First-principles data

ordered Hf0.5Ti0.5Ge [Amm2], (010) surface plane, 5.7 Å film by r2SCAN+rVV10 (remark: doubtful: it includes the strain energy of another functional's geometry) → surface formation energy 1.88 J m-2
AlInN5Sc3 [Cm], neutral Sc vacancy (V(Sc)) (site 3 of 3), 30-atom cell, from the pure elements by MACE-MPA-0+D3(BJ) (machine-learned potential) → formation energy E_f 7.62 eV
ordered ZnS0.5Se0.5 [R3m], (11-20) surface plane, 3.9 Å film by DFT (PBE) (remark: doubtful: it includes the strain energy of another functional's geometry) → surface formation energy 0.25 J m-2
Co4Fe8Ni3Pd [Pmm2] by EAM (force field) → G_VRH 43.43 GPa, modulus of elasticity (Hill average) 118.2 GPa, highest Γ-point phonon frequency of the simulation cell 289.9 1/cm, Poisson's ratio (Voigt–Reuss–Hill average) 0.361, longitudinal wave velocity of the polycrystalline aggregate 4.822 km s⁻¹, polycrystalline transverse sound velocity 2.249 km s⁻¹
As2Te3 [C2/m], sheet, 1 layer by PBEsol+D3 → calculated minimum direct band gap 0.874 eV [measured: bulk As2Te3 (C2/m): band gap = 1.0 eV (298 K)]
HfTaSe4 [P-3m1], Nb substituting for Ta, 1 in 4 by rev-vdW-DF2 → density of states N(E) averaged over approximately EF ± 0.4 eV 0.362 states/eV per atom
BiCl12Cs4Nb [R-3m] by DFT (PBE) → ρ 3.114 g/cm3, ⟨dNN⟩ 2.772 angstrom, cell length a 7.766 angstrom, c lattice constant 38.55 angstrom, average nearest-neighbor distance for chlorine atoms 2.558 angstrom
InKS2 [R-3m], (11-20) surface plane, 5.8 Å film by DFT (PBEsol) → EA 2.87 eV
ordered Sb2S1.5Te1.5 [Cm] by r2SCAN+D4 (remark: doubtful) → average electron effective mass 0.21 m₀
Bi2Na2S3Te [Cm] by DFT (PBE) → cell length a 14.28 angstrom, b lattice parameter 4.175 angstrom, c lattice constant 7.257 angstrom, ρ 5.355 g/cm3, ⟨dNN⟩ 2.868 angstrom, conventional-cell β 99.50 deg
C3Ta2Ti [Immm] by DFT (r2SCAN) → cell length a 3.130 angstrom, b lattice parameter 4.427 angstrom, c lattice constant 9.391 angstrom, ρ 11.38 g/cm3, ⟨dNN⟩ 2.200 angstrom, shortest interatomic contact 2.199 angstrom
anatase titania, N atom occupying an O lattice site (N(O)), 1 in 20 by DFT (PBE) → cell length a 3.813 angstrom, c lattice constant 9.702 angstrom, mean dopant–neighbour distance over the 3 closest atoms 2.006 angstrom, volumetric strain based on volume per atom 0.416 %
LuNbO8Si2 [I-4m2] by DFT (PBE) → cell length a 6.688 angstrom, c lattice constant 5.972 angstrom, ρ 5.619 g/cm3, ⟨dNN⟩ 1.727 angstrom, average nearest-neighbor distance around Si (CN = 4) 1.642 angstrom
Hg2MgSeTe2 [I-4m2], (100) surface, 6.9 Å film by DFT (PBE) → EA 4.33 eV
silicon dioxide [P6322], neutral O vacancy (V(O)) (site 1 of 2), 36-atom cell, Si-rich by DFT (PBEsol) (remark: doubtful: it includes the strain energy of another functional's geometry) → formation energy E_f 0.94 eV
TaW2 [Fmmm], (001) surface plane, 6.8 Å film by DFT (r2SCAN) → density of states N(E) averaged over approximately EF ± 0.2 eV 0.808 states/eV per atom
N2NbTi [I41/amd], neutral Nb-on-Ti antisite (Nb(Ti)), 32-atom cell, from the pure elements by SevenNet-l3i5 (machine-learned potential) → formation energy E_f 1.79 eV
β-Si3N4 [P63/m], (0001) surface, 5.8 Å film by DFT (r2SCAN) (remark: doubtful: it includes the strain energy of another functional's geometry) → surface formation energy 2.92 J m-2 [measured: Si3N4 (phase not stated): mean surface energy = 1.8 J/m² (clean powder)]
GaInMgN4Sn [Pm] by MACE-MPA-0 (machine-learned potential) → G_VRH 61.64 GPa, modulus of elasticity (Hill average) 158.8 GPa, highest Γ-point phonon frequency of the simulation cell 629.5 1/cm, mixing enthalpy with respect to Pm MgGa2SnN4 and Pm MgIn2SnN4 -4.989 meV/atom
chalcopyrite AgInSe2 [I-42d] by DFT (PBEsol) → mean atomic volume 27.8 Å3/atom [measured: volume = 27.27 Å³/atom (diffraction)]
MoSi2-type AlCr2 by DFT (PBE) → density of states N(E) averaged over approximately EF ± 0.4 eV 0.799 states/eV per atom
C2Hf3N [I4/mmm], (001) surface plane, 13.7 Å film by DFT (PBEsol) → surface formation energy 2.02 J m-2
L12 AgAu3 by PET-MAD-S 1.6 (machine-learned potential) → bulk modulus K 113 GPa
CMoTi [P3m1], N atom occupying a C lattice site (N(C)), 1 in 9 by vdW-DF (remark: doubtful: it includes the strain energy of another functional's geometry) → energy of substitution -1.46 eV